According to PBEsol, tetragonal strontium ruthenium niobium oxide (Sr$_{2}$RuNbO$_{6}$) in No. 87 has a lattice constant a of 5.577 Å, a lattice constant c of 7.948 Å, a density of 6.250 g/cm³, a mean distance to the nearest neighbour of 2.110 Å, a shortest distance from Sr to its first shell of neighbours of 2.642 Å and a longest distance from Sr to its first shell of neighbours of 2.966 Å.
At the PBEsol level, V2O5 in Pbam (at 10 GPa) shows a lattice constant a of 6.095 Å, a lattice constant b of 7.124 Å, a lattice constant c of 3.319 Å, a density of 4.191 g/cm³ and a mean distance to the nearest neighbour of 1.708 Å. As measured, V2O5 (Pmmn) at ambient pressure has a density of 3.357 g/cm³.
According to r2SCAN+D3(BJ), β-MoTe$_{2}$ has a lattice constant a of 6.321 Å, a lattice constant b of 3.495 Å, a lattice constant c of 13.99 Å, a density of 7.556 g/cm³, a mean distance to the nearest neighbour of 2.733 Å and a β of the conventional cell of 92.89 °. In experiments on it, a = 6.328, b = 3.477 Å (1T' monoclinic, 300 K, monoclinic setting, neutron powder diffraction, on the paper's own axes) and the density is 7.67 g/cm³ (β, monoclinic).
According to LDA, trigonal Ti-V-Co compound Ti$_{2}$VCo$_{3}$ in No. 156 (external pressure of 6 GPa) has a lattice constant a of 2.556 Å, a lattice constant c of 12.23 Å, a density of 7.767 g/cm³, a mean distance to the nearest neighbour of 2.448 Å and a mean distance from the Co site to its 12 nearest neighbours of 2.505 Å.
According to PBEsol, rhombohedral KNbO$_{3}$ (external pressure of 2 GPa) has a lattice constant a of 5.631 Å, a lattice constant c of 6.911 Å, a density of 4.725 g/cm³, a mean distance to the nearest neighbour of 2.074 Å, a shortest distance from Nb to its first shell of neighbours of 1.906 Å and a longest distance from Nb to its first shell of neighbours of 2.087 Å. In the lab, KNbO3 (distorted perovskite, Amm2) at ambient pressure shows a density of 4.62 g/cm³.
According to r²SCAN, Cd4Zn2SSe5 in P3m1 has a lattice constant a of 4.185 Å, a lattice constant c of 20.75 Å, a density of 5.315 g/cm³, a mean distance to the nearest neighbour of 2.530 Å, a shortest distance from Zn to its first shell of neighbours of 2.453 Å and a longest distance from Zn to its first shell of neighbours of 2.524 Å.
According to PBEsol, hexagonal titanium cobalt silicide (TiCoSi) in No. 189 has a lattice constant a of 5.966 Å, a lattice constant c of 3.685 Å, a density of 5.917 g/cm³, a mean distance to the nearest neighbour of 2.394 Å, a shortest distance from Si to its first shell of neighbours of 2.309 Å and a longest distance from Si to its first shell of neighbours of 2.591 Å.
According to PBE+U, orthorhombic magnesium palladium manganese oxide (MgPdMnO$_{4}$) in No. 74 has a lattice constant a of 6.065 Å, a lattice constant b of 6.190 Å and a lattice constant c of 8.675 Å.
At the rev-vdW-DF2 level, hexagonal BP in No. 194 (ε_[1$\bar{1}$00] = -0.5%, uniaxial) shows a lattice constant a of 3.199 Å, a lattice constant c of 7.100 Å, a density of 2.198 g/cm³, a mean distance to the nearest neighbour of 1.847 Å, a shortest distance from P to its first shell of neighbours of 1.847 Å and a longest distance from P to its first shell of neighbours of 1.851 Å. In experiments on unstrained BP (sphalerite, F-43m), the density is 2.9 g/cm³ (low-temperature form).
According to PBE, hexagonal sodium gold telluride (NaAuTe) in No. 194 (ε_[0001] = -1%, uniaxial) has a lattice constant a of 4.704 Å, a lattice constant c of 8.600 Å, a density of 7.005 g/cm³, a mean distance to the nearest neighbour of 2.965 Å, a shortest distance from Au to its first shell of neighbours of 2.716 Å and a longest distance from Au to its first shell of neighbours of 2.716 Å. Measurements on unstrained NaAuTe (P63/mmc) find a = 4.567, c = 8.483 Å (diffraction).
According to PBE+U, hexagonal gadolinium nickel boride (GdNi$_{4}$B) in No. 191 has a lattice constant a of 5.000 Å and a lattice constant c of 6.958 Å. Measurements on it find a = 5.011 Å (298 K).
According to r²SCAN, tetragonal tungsten molybdenum oxide (W$_{3}$MoO$_{12}$) in No. 99 has a lattice constant a of 5.288 Å, a lattice constant c of 8.004 Å, a density of 6.228 g/cm³ and a mean distance to the nearest neighbour of 1.810 Å.